DFT results

When SrYO(BO3) (#189) is calculated with r²SCAN, the total magnetic moment per atom is 0.00 μB per atom.
When As8O21 (#5) (NM calculation) is calculated with r²SCAN, the volume per atom is 12.3 Å3/atom.
When perovskite NaNiF3 is calculated with HSE, the computed band gap Eg is 6.28 eV.
When Cu2FeAlO4 (R-3m) is calculated with r2SCAN+U, the maximum local moment m_max is 3.97 μB, the volume magnetization μ0M is 0.00 T and the ferromagnetic stabilization energy relative to the lowest competing magnetic order is -3 meV per magnetic atom.
When Al2Se3 (#36) (NM calculation) is calculated with r2SCAN+rVV10, the volumetric mass density is 3.94 g cm⁻³ and the cohesive energy per atom is 4.07 eV/atom. In the lab, Al2Se3 (phase not stated) shows a cohesive energy of 3.93 eV per atom (heats of formation). In the lab, Al2Se3 (α) shows a density of 3.91 g/cm³.
We ran r²SCAN on FeCo2Al8 (#71) and found that its maximum local moment m_max is 1.73 μB, its volume magnetization μ0M is 0.00 T, its absolute DOS spin polarization at EF is 0.00 % and its ferromagnetic stabilization energy relative to the lowest competing magnetic order is -69 meV per magnetic atom.
When Ta6WBi (#200) is calculated with r²SCAN, the total magnetic moment per atom is 0.00 μB per atom.
We ran r²SCAN on Rb3Cu2Cl9 (R-3c) and found that its K0 is 14 GPa.
When TaB6 (#164) is calculated with r²SCAN, the volumetric mass density is 7.00 g cm⁻³, the energy relative to competing phases is 154 meV/atom, the cohesive energy per atom is 6.63 eV/atom and the density of states at the Fermi level is 0.18 per eV per atom.
When Ni8Pt (#164) is calculated with r²SCAN, the volumetric mass density is 10.83 g cm⁻³, the energy relative to competing phases is 76 meV/atom, the cohesive energy per atom is 4.73 eV/atom and the density of states at the Fermi level is 1.07 per eV per atom.
When the (100) surface of C18H16N4S2 (P21/c) is calculated with r2SCAN+rVV10, the surface energy γ is 0.10 J m-2.
We ran r²SCAN on TcBO4 (#141) and found that its volumetric mass density is 5.48 g cm⁻³, its energy relative to competing phases is 258 meV/atom and its cohesive energy per atom is 5.68 eV/atom.
We ran r²SCAN on the (010) surface plane of MnAl2 (#15) and found that its work function φ is 3.89 eV.
We ran r²SCAN on NaZnSiO3(OH) (#19) and found that its G-modulus is 33 GPa and its Young modulus is 87 GPa.
When BaSrZr2O6 (#44) is calculated with r²SCAN, the formation enthalpy is -3.58 eV/atom.
When Y3B2 (P21/m) is calculated with r²SCAN, the formation enthalpy is -0.34 eV/atom.
When CdNiO2 (#166) is calculated with r²SCAN, the spin-spiral stabilization energy relative to the most stable collinear configuration is 1.0 meV per magnetic atom, the turn angle per unit length of the magnetic spiral is 247 ° per nm, the modulation period of the spiral spin structure is 15 Å and the departure from collinearity between the closest mutually rotated neighbouring moments in the spiral is 77 degrees.
We ran r2SCAN+U+rVV10 on Pb2TiO3 (#11) and found that its total magnetic moment per atom is 0.00 μB per atom.
We ran r²SCAN on Ga2ZrO3 (#14) and found that its volume per atom is 13.5 Å3/atom.
When YNbO3 (Pnma) is calculated with r²SCAN, the total magnetic moment per atom is 0.00 μB per atom.
We ran r²SCAN on CrFeCoAl (#129) and found that its maximum local moment m_max is 2.43 μB, its volume magnetization μ0M is 0.26 T, its absolute DOS spin polarization at EF is 65 % and its ferromagnetic stabilization energy relative to the lowest competing magnetic order is -167 meV per magnetic atom. Experiment gives CrFeCoAl (alloy, Pm-3m) a saturation moment per atom of 0.5 μB (SQUID magnetometry at 8 K).
We ran diffusion Monte Carlo on cohesion (with LDA's fixed nodes, against r2SCAN) on LiBe4N3 (#166) and found that its cohesive energy correction ΔE_coh from diffusion quantum Monte Carlo is -0.16 eV/atom.
When Li3CuMn8O16 (#25) is calculated with r2SCAN+U, the formation enthalpy is -1.96 eV/atom.
We ran r²SCAN on CaAl2F8 (#11) and found that its computed lowest direct bandgap is 7.98 eV.